DFT results

Q: What does PET-MAD-S 1.6 (machine-learned potential) give for a 2D slab of WMoSe4 (uniaxial ΔL/L0 = +0.75% along the in-plane direction orthogonal to a shortest lattice vector)?
A: The lowest optical phonon frequency at Γ (imaginary shown as negative) is 101.1 cm^-1.

Task: estimate the DFT (PBE) result for Tl2LiInCl6 (P-3m1, No. 164) (under 6 GPa).
Answer: length of lattice vector a 6.688 Å, lattice constant c 5.787 Å, calculated density 5.505 g/cm³, average nearest-neighbour interatomic distance 2.635 Å, shortest center-to-vertex distance in the In coordination polyhedron 2.487 Å and maximum first-shell bond length around indium 2.487 Å

Q: What does r2SCAN meta-GGA give for ThTc2Si2 (I4/mmm) (+1.6% biaxial strain in the (001) plane) (remark: without LO-TO splitting)?
A: The highest optical phonon frequency at Γ is 379 cm^-1.

Task: estimate the DFT (PBEsol) result for AlCdInO4 (R3m, No. 160).
Answer: cell volume per atom 12.2 Å³ per atom

Task: estimate the PET-MAD-S 1.6+D3(BJ) (machine-learned potential) result for CdZn3S3Se (P3m1, No. 156) (remark: without LO-TO splitting).
Answer: highest optical phonon frequency at Γ 345 cm^-1

Task: estimate the DFT (PBEsol) result for InBAl4N6 (P3m1, No. 156).
Answer: reciprocal of the direction-averaged inverse hole effective mass 0.748 m0

Q: What does DFT (PBEsol) give for double perovskite Ba2CaIrO6 (+2.4% [001] uniaxial strain) (remark: not the ground state)?
A: The magnetic moment per atom is 0.21 Bohr magnetons per atom.

Q: What does MACE-MPA-0 (machine-learned potential) give for ScCd4 (I4/m, No. 87)?
A: The G_VRH is 8.66 GPa, the isotropic Young's modulus in the Voigt–Reuss–Hill (VRH) scheme is 24.54 GPa, the C11 is 63.80 GPa, the C12 is 35.85 GPa, the C13 is 41.96 GPa and the C33 is 75.22 GPa.

Q: What does PBE+D3(BJ) give for ZrS2 (P-3m1) (remark: without LO-TO splitting)?
A: The highest optical phonon frequency at Γ is 324 cm^-1.
Experiment gives it a highest zone-centre phonon of 334 cm⁻¹ (1T trigonal, 300 K, micro-Raman spectroscopy).

Q: What does r2SCAN meta-GGA give for InGa4As5 (R3m, No. 160) (remark: doubtful: it includes the strain energy of another functional's geometry)?
A: The formation energy from the elements is -0.42 eV/atom.

Task: estimate the PBEsol+D3(BJ) result for Hg3S2Te (C2, No. 5) (P1 configuration, 13% heteroatomic pairs) (remark: doubtful: it includes the strain energy of another functional's geometry).
Answer: formation energy from the elements -0.18 eV/atom

Q: What does PBE+D3(BJ) give for WMoS3Se (P3m1, No. 156)?
A: The formation energy from the elements is -0.88 eV/atom.

Q: What does DFT (PBE) give for In3GaAl2N6 (P3m1, No. 156) (P3m1 configuration, 12% heteroatomic pairs) (remark: doubtful: it includes the strain energy of another functional's geometry)?
A: The formation energy from the elements is -0.35 eV/atom.

Task: estimate the DFT-LDA result for SnSi2Ge3 (P3m1) (-1% uniaxial strain along [0001]).
Answer: length of lattice vector a 4.025 Å, lattice constant c 9.764 Å, calculated density 4.761 g/cm³, average nearest-neighbour interatomic distance 2.403 Å, shortest center-to-vertex distance in the Ge coordination polyhedron 2.352 Å and maximum first-shell bond length around germanium 2.599 Å

Task: estimate the PET-OMat-S (machine-learned potential) result for rock-salt silicon carbide (biaxially strained by +2% in the (001) plane).
Answer: energy relative to the unstrained structure 9.266 meV/atom and mean biaxial stress (tension positive) 8.072 GPa

Task: estimate the rev-vdW-DF2 result for NbW3Se8 (P-6m2) (on the lattice of NbW3S8).
Answer: electronic density of states near the Fermi level (within about 0.4 eV) 0.234 states/eV per atom

Task: estimate the PBE+D3(BJ) result for W3MoS4Se4 (Cm, No. 8) (biaxially strained by +1.6% in the (100) plane).
Answer: cell volume per atom 19.2 Å³ per atom

Q: What does DFT (PBEsol) give for Te2MoO9 (P4/mmm, No. 123) (remark: doubtful)?
A: The lattice constant c is 11.39 Å.

Q: What does PBE+D3 give for chalcopyrite silver gallium telluride?
A: The cell volume per atom is 30.9 Å³ per atom.
In the lab, it shows a volume of 29.51 Å³/atom (diffraction).

Task: estimate the PET-OMat-S (machine-learned potential) result for RuNiCo (Imm2, No. 44).
Answer: lowest optical phonon frequency at Γ (imaginary shown as negative) 173.7 cm^-1

Task: estimate the GLLB-SC result for CdZn3Te4 (Cm, No. 8).
Answer: computed VBM–CBM gap 1.75 eV

Task: estimate the PET-MAD-S 1.6 (machine-learned potential) result for Al2GaN3 (P3m1, No. 156).
Answer: cell volume per atom 10.7 Å³ per atom

Q: What does PET-OMat-S (machine-learned potential) give for MgCd3Zn2S6 (P3m1, No. 156)?
A: The G_VRH is 21.16 GPa, the isotropic Young's modulus in the Voigt–Reuss–Hill (VRH) scheme is 56.48 GPa, the C11 is 84.20 GPa, the C12 is 44.02 GPa, the C13 is 38.43 GPa and the C33 is 104.1 GPa.

Task: estimate the DFT (PBE) result for RbSrFe4As4 (C2/m, No. 12).
Answer: electronic density of states near the Fermi level (within about 0.2 eV) 0.758 states/eV per atom, spin polarisation of the electronic states near the Fermi level -28.85 % and largest local magnetic moment (spin contribution) 1.319 μB